Calculated properties

Compound, Space group, System, Functional, Remark, Result, experiment
Co6MgP4, P-6m2, -, r2SCAN, -, E_f -0.54 eV per atom, -
Ra2PbPoO6, C2/m, -, HSE06, -, computed band gap E_g 0.68 eV, -
AlCaPt, Pnma, -, r2SCAN, -, K_0 90 GPa, -
F4HgZn, I41/a, -, G0W0 with spin-orbit coupling, -, computed band gap E_g 4.88 eV, -
Zr2In, Cmmm, -, r2SCAN, -, mean atomic volume 22.4 Å³/atom, -
PdSnTh, P63mc, -, r2SCAN, -, calculated density 10.33 g/cm³; E_compound − E_competing phases 51 meV per atom; cohesive energy 5.34 eV per atom; N(E_F) 0.11 per eV per atom, -
AlCrO3, P21/m, -, r2SCAN+U, -, calculated density 3.97 g/cm³, -
Y2Al3Si2, C2/m, -, PBE, -, mean atomic volume 19.2 Å³/atom, "volume 19.11 Å³/atom (293 K, diffraction)"
Rb4Au7Sn2, R-3m, -, r2SCAN, -, calculated density 8.22 g/cm³; E_compound − E_competing phases -24 meV per atom; cohesive energy 2.96 eV per atom; N(E_F) 0.26 per eV per atom, -
Co2KP2, I4/mmm, -, r2SCAN, -, mean atomic volume 17.5 Å³/atom, -
CsCl-type LaZn, Pm-3m, (111) surface, r2SCAN, -, workfunction 2.89 eV, -
europium(II) thiosilicate, P21, -, r2SCAN+rVV10, -, computed minimum direct band gap 0.29 eV, -
Ca2Fe4K2O9, P4/mmm, -, r2SCAN, -, mean atomic volume 12.7 Å³/atom, -
LiPbRh2, Fm-3m, -, "a learned potential, on a structure that the potential relaxed and DFT didn't", -, "MLIP-relaxed volume (no DFT relaxation) 15.06 Å³/atom; E_f (MLIP energy and geometry, not DFT-relaxed) -0.268 eV per atom; MLP-predicted formation energy with respect to competing phases for a structure relaxed by the MLP only, without DFT -59 meV per atom", -
ReNCl4, I4, -, G₀W₀@r2SCAN, -, "smallest direct quasiparticle gap from G0W0 on top of r2SCAN 2.37 eV; energy difference between the lowest direct and fundamental quasiparticle gaps (G₀W₀, r²SCAN starting point) 0.13 eV", -
LiMnTe2, P3m1, -, r2SCAN+rVV10, the magnetic order is undecided, maximum local moment m_max 4.19 μB; J_s 0.41 T; absolute DOS spin polarization at E_F 44 %; energetic preference for ferromagnetism over the lowest-lying alternative ordering 1 meV per magnetic atom, -
trivanadium tetrasulfide, C2/m, -, r2SCAN, -, computed band gap E_g 0.00 eV, -
GeHfRu, P-62m, -, r2SCAN, -, calculated density 12.04 g/cm³; E_compound − E_competing phases 20 meV per atom; cohesive energy 6.31 eV per atom; N(E_F) 0.36 per eV per atom, -
Mg3NiO4, Pm-3m, transition: Néel, "r2SCAN+rVV10 fit to orders, Monte Carlo", -, antiferromagnetic ordering temperature T_N by total-energy mapping 525 K, -
Tl2SnS3, P21/m, -, r2SCAN, -, calculated density 6.56 g/cm³; E_compound − E_competing phases 13 meV per atom; cohesive energy 3.20 eV per atom, "Tl2SnS3 (monoclinic, C2/m): density 6.27 g/cm³"
rhombohedral caesium germanium chloride, R3m, start: r²SCAN, GW (G₀W₀@r2SCAN), -, computed band gap E_g 3.39 eV, -
LaSnZn, P-6m2, -, r2SCAN, -, net spin moment 0.00 μ_B/atom, -
AcBi2ClO4, P4/mmm, -, "r2SCAN, of the electrons alone", -, optical refractive index 2.281; refractive index anisotropy (Δn) 0.202, -
Ba5Mn2O9, Imm2, -, r2SCAN+U, -, E_f -2.61 eV per atom, -
F2ORu, C2/c, -, r2SCAN, -, calculated density 5.17 g/cm³; E_compound − E_competing phases 4 meV per atom; cohesive energy 4.38 eV per atom, -
Cr3O8Os, C2/m, -, r2SCAN, -, E_f -1.95 eV per atom, -
Ho3Hg, Pm, -, r2SCAN, 4f moments left out, maximum local moment m_max 0.13 μB; J_s 0.03 T; absolute DOS spin polarization at E_F 7 %; energetic preference for ferromagnetism over the lowest-lying alternative ordering 5 meV per magnetic atom, -
MgCr2B6, Immm, -, r2SCAN, -, mean atomic volume 8.8 Å³/atom, -
BaCs2F6Pb, R3, -, r2SCAN, -, computed band gap E_g 5.32 eV, -
AlV3, P4/mmm, -, r2SCAN, -, E_f -0.24 eV per atom, -
half-Heusler HfRhSb, F-43m, -, r2SCAN, -, calculated density 10.91 g/cm³; E_compound − E_competing phases -299 meV per atom; cohesive energy 5.85 eV per atom, -
As2BaLi2, I4/mmm, -, r2SCAN, -, E_f -1.03 eV per atom, -